Crystal, Space group, System, Functional, Average volume per atom [A^3/atom], observed
ordered Cd₀.₄Zn₀.₆Se₀.₈Te₀.₂, No. 44, -, PET-MAD-S 1.6+D3(BJ) (machine-learned potential), 25.7, -
cobalt carbodiimide, No. 194, -, rMS-RPBEl, 9.1, -
InWTiC, No. 186, -, TM, 14.4, -
InZnTi₄O₂, No. 187, +2.4% biaxial strain in the (10-10) plane, vdW-DF3-opt1, 13.8, -
Hf₃Si₄C₇, No. 160, -, vdW-DF3-opt2, 12.7, -
GaCd₂AgO₄, No. 121, -, DFT-PBEsol, 14.7, -
NbCs₃Se₃Te, No. 160, -, DFT (LDA), 37.2, -
CaNaAt₃, No. 194, -, PET-MAD-S 1.6 (machine-learned potential), 48.1, -
In4Al2P3Sb3, P3m1, -, HISS, 27.8, -
CaZrO3, Cmcm, -, r2SCAN+D3(BJ), 12.5, CaZrO3 (Pm-3m): volume = 12.99 Å³/atom (diffraction)
AgPtTi₂, No. 123, -, MS-PBEl, 15.9, -
beryllium selenide, No. 136, -1% uniaxial strain along [001], GFN1-xTB (tight binding), 17.8, -
InIrFeHf, No. 216, +1.2% biaxial strain in the (110) plane, OFR2, 15.9, -
Ni₅Ta, No. 189, -, DFT-PBEsol, 11.4, -
PbPtSbO₆, No. 149, -, MACE-MPA-0 (machine-learned potential), 14.8, -
ordered LaAl₀.₅In₀.₅O₃, No. 148, -, DFT-r2SCAN, 12.5, -